Compound, Symmetry, Case, lab value, Functional, Remark, Result
B1 zinc(II) oxide, -, "ε_[111] = -0.5%, uniaxial", "unstrained ZnO (wurtzite, P63mc): electronic permittivity 3.75; unstrained ZnO (zincite, P63mc): refractive index 2, size of the birefringence 0.016 (at 589 nm, natural crystal, 99.63% ZnO)", r2SCAN+D4, -, lowest zone-centre optic mode frequency (negative when imaginary) 248.0 cm^-1; average ε∞ 4.735; mean long-wavelength refractive index 2.176; linear birefringence (e-ray index minus o-ray index) -0.005
ScSbO4, P2/c, -, -, DFT-r2SCAN, -, computed smallest valence-to-conduction band gap at the same k-point 3.715 eV
YCuMg5, P4/mmm, -, -, vdW-DF-C09, -, mean atomic volume 22.5 A^3/atom
CdHg2Zn2S5, Imm2, -, -, mBEEF, doubtful: it includes the strain energy of another functional's geometry, formation energy per atom -0.55 eV per atom
BaNiO3, P63mc, +2.4% uniaxial strain along [1-100], -, DFT-PBEsol, -, energy relative to the unstrained structure 3.029 meV/atom; uniaxial normal stress (compression negative) 3.053 GPa
Re9CN2, P-62m, -, -, vdW-DF3-opt2, -, density of states within about 0.4 eV of the Fermi energy 0.446 states/eV per atom; mixing energy relative to Re3N and Re3C in the P-6m2 structure -4.619 meV/atom
ZrTaFeAl3, R3m, -, -, PET-OMat-S (machine-learned potential), -, mean atomic volume 15.9 A^3/atom
orthorhombic platinum silicide, Pnma, -, -, MACE-MPA-0 (machine-learned potential), -, lowest zone-centre optic mode frequency (negative when imaginary) 17.22 cm^-1
Mg4Ag3PtSb4, P-43m, -, -, DFT-r2SCAN, -, theoretical density 6.840 g cm⁻³; mean nearest-neighbour distance 2.742 angstrom; a 6.445 angstrom; mean interatomic distance between platinum and its 8 nearest neighbouring atoms 2.726 angstrom; mean interatomic distance between silver and its 8 nearest neighbouring atoms 2.813 angstrom
CdZn3Hg2S5Se, Cm, +2.4% biaxial strain parallel to (001), -, r2SCANh+SOC, -, computed band gap Eg 1.38 eV
ZnSnCl6, R-3, -, -, DFT-HSE06, -, computed smallest valence-to-conduction band gap at the same k-point 3.145 eV; directional harmonic mean hole mass ⟨1/mh*⟩⁻¹ 1.115 m_0
Al2PAs, P3m1, +1.2% biaxial strain in the (0001) plane, -, DFT-r2SCAN, -, (0001) out-of-plane strain -0.524 %
V3ZrS5Te3, P3m1, at the lattice parameters of Hf3ZrS5Te3, -, DFT-r2SCAN, -, density of states within about 0.4 eV of the Fermi energy 0.606 states/eV per atom; electron spin polarization in an energy window around EF 71.67 %; largest on-site spin moment 1.623 μ_B
quaternary Heusler MnCoNiSn, -, -1% biaxial strain parallel to (001), "unstrained MnCoNiSn (F-43m): saturation moment per atom 1.2 μB (5 K, magnetisation isotherm to 50 kOe)", DFT-r2SCAN, -, magnetic moment per atom 1.49 Bohr magnetons per atom
aluminum orthovanadate (AlVO4), Fd-3m, -, -, DFT-r2SCAN, without LO-TO splitting, ω_max(Γ) 991 cm^-1
ZrSn2C3, Imm2, -, -, TASK, -, directional harmonic mean hole mass ⟨1/mh*⟩⁻¹ 0.542 m_0
Mo3Ge, P4/mmm, -, Mo3Ge (Pm-3n): formation enthalpy -21 kJ/mol, DFT-PBEsol, -, formation energy per atom 0.08 eV per atom
HgZn3Se3Te, P3m1, -, -, DFT-PBEsol, -, computed band gap Eg 0.00 eV
BaCaSi4, I-4m2, -, -, DFT-PBEsol, -, formation energy per atom -0.40 eV per atom
CdTiBr6, R-3, -, -, DD-r2SCANH, -, computed band gap Eg 2.55 eV
LuSc3S4F4, I4mm, -, -, DFT-HSE06, -, computed smallest valence-to-conduction band gap at the same k-point 1.740 eV
Mg3CdSTe3, R3m, -, -, DFT-r2SCAN, -, "theoretical density 4.007 g cm⁻³; mean nearest-neighbour distance 2.624 angstrom; a 8.904 angstrom; lattice parameter c 10.87 angstrom; ⟨dNN⟩ (Cd site, 4-fold coordination) 2.774 angstrom"
Zr2Ta2Pt, I4/mmm, -, -, DFT-PBEsol, -, (ρλ)_ab 8.216 10⁻¹⁶ Ω m²; ρλ along the c-axis 11.95 10⁻¹⁶ Ω m²; VRH Poisson's ratio 0.341; vL (polycrystal) 4.378 km s⁻¹; transverse wave speed cT in a polycrystalline solid 2.150 km s⁻¹; θD from the mean sound velocity 271.6 K
Ge2SiC, Pmm2, +3% biaxial strain parallel to (001), -, DFT-r2SCAN, "doubtful: the k-mesh, or the interpolation on it, may be too coarse", mean atomic volume 16.5 A^3/atom